First-principles data

[B1WC] orthorhombic Cu1 Ga1 Se4 Si1 (Ama2) (remark: doubtful: it includes the strain energy of another functional's geometry): energy relative to the I-4 ordering = 51.90 meV per atom
[PBEsol] tetragonal La (I4/mmm): mean atomic volume = 33.8 A^3/atom; vs experiment: La (Fm-3m): volume = 37.30 Å³/atom (diffraction)
[HSE06] monoclinic Ag2 Cu2 Pd3 (C2/m): density of states within about 0.2 eV of the Fermi energy = 0.186 states/eV per atom
[PBEsol] tetragonal Mg4 O5 V1 (I4/m), parallel spins: total magnetic moment per atom = 0.30 μB/atom
[PBEsol] cubic PuAl₃, +4.5% (001) biaxial strain: total magnetic moment per atom = 0.00 μB/atom
[TPSSh] Sr4BaS5 (I4/m): calculated band gap = 3.14 eV
[r2SCAN] rhombohedral Fe17 La2 (R-3m) (remark: doubtful: it includes the strain energy of another functional's geometry): ΔEf = 0.15 eV atom⁻¹
[HSE06+D3(BJ)] TiMo2TaS8 (P-6m2), +1.6% uniaxial strain along [1-100]: calculated band gap = 0.00 eV